DFT results

Calculations on In2GaP2Bi in Cm, #8 with WC (remark: doubtful: it includes the strain energy of another functional's geometry) yield a formation energy from the elements of -0.11 eV/atom.

With HSE06, we obtain for HfNbAg in P4/nmm, #129 a formation energy from the elements of -0.07 eV/atom.

With r2SCAN, we obtain for BaPbSe2 in R-3m, #166 a formation energy from the elements of -1.51 eV/atom.

With MACE-MPA-0 (machine-learned potential), we obtain for Nd2Ir3Pt in R-3m, #166 a formation energy from the elements of -0.77 eV/atom.

Calculations on W2TaMo3 in Cmm2, #35 with r2SCAN yield a formation energy from the elements of -0.04 eV/atom.

With mBEEF, we obtain for TiSi3C4 in R3m a formation energy from the elements of -0.26 eV/atom.

When CuInS2 (I-42d) is measured, the formation enthalpy is -221.7 kJ/mol. Calculations on CuAu-type copper indium sulfide with SOGGA yield a formation energy from the elements of -0.48 eV/atom.

With HSE06, we obtain for MoNb6In in Pm-3, #200 (remark: doubtful: it includes the strain energy of another functional's geometry) a formation energy from the elements of -0.06 eV/atom.

Calculations on PdNiSi2 in Pmc2_1, #26 with rev-vdW-DF2 yield a formation energy from the elements of -0.50 eV/atom.

Calculations on Ba2VO4 in I4/mmm, #139 with optB86b-vdW yield a formation energy from the elements of -2.96 eV/atom.

With HSE06, we obtain for Ti4Si3Pt in Cmmm a formation energy from the elements of -0.74 eV/atom.

Calculations on In4Sn4Bi3Sb in P-43m, #215 with PBEsol yield a formation energy from the elements of 0.11 eV/atom.

Calculations on Ca2Rh2Zn in Immm, #71 with HSE06 yield a formation energy from the elements of -0.53 eV/atom.

Calculations on ScNb2Mg in P4/mmm with BEEF-vdW yield a formation energy from the elements of 0.20 eV/atom.

With r2SCAN, we obtain for HgScOSe in C2/m, #12 a formation energy from the elements of -2.01 eV/atom.

Calculations on NbAl5 in P6_322, #182 with r2SCAN yield a formation energy from the elements of -0.24 eV/atom.